At the r²SCAN+U level, double perovskite Ba2MnMoO6 shows a shear modulus of 68 GPa and a modulus of elasticity in tension of 175 GPa.
At the HSE06 hybrid DFT level, Cu2BeSiTe4 (space group I-4) shows a V/N of 25.2 Å³ per atom.
According to r2SCAN meta-GGA, Ba2CoO4 (space group P2_1/c) has a V/N of 16.9 Å³ per atom. Experiment gives it a volume of 16.64 Å³/atom (293 K, diffraction).
According to r²SCAN+rVV10, Sn8(SCN)7(SeCN)F8 (space group Cm) has a ρ_calc of 3.42 g/cc, a ΔE vs. competing phases of 256 meV/atom and a cohesive energy per atom of 4.62 eV/atom.
According to r²SCAN+rVV10, a (101)-oriented CaGaP surface (space group Pnma) has a workfunction of 3.07 eV.
At the r²SCAN+rVV10 level, SrCa3O4 (space group R-3m) shows a net magnetization of 0.00 μ_B/atom.
At the HSE06 hybrid DFT level, SrGa2As2 (space group P2/m) shows a computed minimum direct energy gap of 0.83 eV, a ρ_calc of 5.11 g/cc and a ΔE vs. competing phases of -19 meV/atom. In experiments on SrGa2As2 (P2/m), the density is 5.175 g/cm³ (monoclinic, 200 K, X-ray density).
According to r²SCAN, against HSE06's band edges, Ta on Mo's site in Ba3Mo2O9 (space group R-3c) has a position of the defect's donor level below E_CBM of 3.22 eV, an acceptor ionisation energy (EA − EV) of 0.99 eV and a depth of the deepest CTL from the closest band edge of 0.99 eV.
According to band alignment (HSE06, as a correction to r²SCAN+rVV10), a (001)-oriented Sr2MgTi3O9 surface (space group P4/mmm) (remark: a learned potential puts a cut that couldn't be used 0.33 J/m² lower; the crystal distorts in a learned potential) has a HER driving force of conduction-band electrons at pH 7 from HSE06 of -0.14 eV, a band-edge overpotential for oxygen evolution χ(O₂) at pH 7 (HSE06) of 2.29 eV and a HSE06 limiting driving force for water splitting at pH 7 on the most stable surface of -0.14 eV.
At the DFT (PBEsol) level, a (201)-oriented V2Cr2C3 surface (space group C2/m) (nonmagnetic calculation) shows a workfunction of 4.11 eV.
At the r²SCAN+D4 level, Bi2OS2 (space group P4/nmm) shows a V/N of 21.8 Å³ per atom.
According to r2SCAN meta-GGA, Hf5Sn2 (space group C2/m) has a formation energy per atom of -0.28 eV/atom.
According to r2SCAN meta-GGA, Sc2Zr3N4 (space group R-3m) (nonmagnetic calculation) has a ρ_calc of 5.90 g/cc, a cohesive energy per atom of 6.74 eV/atom and a total density of states (TDOS) at EF of 0.464 per eV per atom.
According to r2SCAN meta-GGA, Zr2W3Si4 (space group Pnma) has a compression modulus of 213 GPa.
According to G₀W₀@r²SCAN, Mg3Nb6O11 (space group P-3m1) has a bandgap calculated with G0W0 of 1.20 eV.
At the r2SCAN meta-GGA level, Ti4TaC4 (space group C2/m) shows a formation energy per atom of -0.95 eV/atom.
At the Slack's formula on r²SCAN+rVV10's elastic constants level, HgInGaS4 (space group I-4) shows a κ_lat at 300 K from Slack's equation of 1.7 W/m-K.
According to r2SCAN meta-GGA, a (0001)-oriented Ba2BiIrO6 surface (space group R-3) has a H adsorption energy (r2SCAN) of -0.92 eV.
According to the study of a defect (r²SCAN, against HSE06's band edges), H_i in Li3PaSe4 (space group P2/c) has a mid-gap defect formation energy in the most favourable chemical-potential limit of 1.28 eV.
According to r2SCAN meta-GGA, a (102)-oriented AgInSeS surface (space group I2_12_12_1) has a surface energy σ of 0.42 J m⁻².
At the r2SCAN meta-GGA level, La2ZrSe5 (space group Pnma) shows a net magnetization of 0.00 μ_B/atom.
At the r2SCAN meta-GGA level, a neutral Cu vacancy in K2CuTaSe4 (space group Fddd) shows a net magnetic moment of the vacancy supercell relative to the pristine supercell of 0.00 μ_B.
At the r2SCAN meta-GGA level, ScTa4C4 (space group P-3m1) shows a ρ_calc of 12.30 g/cc, a ΔE vs. competing phases of 0 meV/atom, a cohesive energy per atom of 8.15 eV/atom and a total density of states (TDOS) at EF of 0.25 per eV per atom.
At the r²SCAN+rVV10 level, PbSe3 (space group P2_1/m) shows a formation energy per atom of -0.24 eV/atom.